DFT results

1. GaAlGe2Te2 [R3m]: hybrid DFT (HSE06) formation energy from the elements -0.3 eV per atom
2. CsCuCdI6 [P2]: r2SCAN+rVV10 formation energy from the elements -0.6 eV per atom
3. TaIBr2F6 [C2]: r2SCAN+D4 formation energy from the elements -2.3 eV per atom
4. PtSiS [P213]: hybrid DFT (HSE06) volume per atom 16 Å³/atom
5. In3AsSe3 [P63mc]: r2SCAN+rVV10 maximum eigenvalue of the hole effective-mass tensor 2.78 mₑ, VB1–VB2 splitting at the VBM 0.26 eV, minimum energy separation to the next conduction band for states near the CBM 0.56 eV, smallest energy separation to the next band among states near the valence band maximum 0.14 eV
6. Y5Ru2 [C2/c]: r2SCAN+rVV10 majority-minus-minority spin polarisation of the current 0.0 %, root mean square Fermi velocity 2.03 10⁵ m/s, ħω_p (minimum over directions) 1.56 eV, ρ × λ 33.9 10⁻¹⁶ Ω m², resistivity–mean free path product along the most favorable axis 29.3 10⁻¹⁶ Ω m², resistivity times electron mean free path along the axis where the product is largest 43.1 10⁻¹⁶ Ω m²
7. H2O [Cmc21]: DFT (r2SCAN) (remark: without LO-TO splitting) ω_max(Γ) 3424 cm-1; vs lab value: H2O (I41/amd): highest zone-centre phonon = 3477 cm⁻¹ (powder, 100 K, Raman scattering)
8. Pd2Si (dipalladium silicide) [P-62m], wavelength: 633, thickness: 10: DFT (r2SCAN) CIELAB chroma C*_ab 5, total solar absorptance of a smooth, flat surface 46 %, visible light transmittance of a film 10 nm thick 21 %, width of the spectral range with hyperbolic behavior 0.00 eV, difference in %R between polarizations (λ = 633 nm) 7 points
9. CeThSi4 [P6/mmm]: DFT (PBE) net spin moment 0.0 μ_B/atom
10. NaLi2Sb [Fm-3m]: r2SCAN+rVV10 net spin moment 0.0 μ_B/atom
11. Pb4ZnTe5 [P3m1]: r2SCAN with spin-orbit coupling single-axis share of the spin texture at the conduction band minimum in r²SCAN 50 %, spin splitting at the bottom of the conduction band with the r2SCAN meta-GGA 231 meV, r²SCAN VB-edge uniaxial spin fraction 50 %, spin splitting at the top of the valence band with the r2SCAN meta-GGA 278 meV, linear spin-splitting coefficient at the conduction band minimum (r2SCAN) 2.26 eV Å
12. PbTeO3 (lead(II) tellurite) [P21/m]: r2SCAN+rVV10 pressure coefficient of the mean refractive index 33.97 10⁻³ per GPa, highest photoelastic stress coefficient 57.6 per TPa, maximum M_2 (longitudinal acoustic mode) 175.9 10⁻¹⁵ s³/kg, highest value of the Brillouin figure n⁷p²/(ρv) 1283.7 10⁻⁹ m² s/kg